{"compound": "scheelite-type NaO4I", "space_group": "I41/a", "expt.": "volume 14.18 Å³/atom (diffraction)", "method": "MACE-MPA-0 (machine-learned potential)", "volume per atom [Å^3/atom]": 16.0}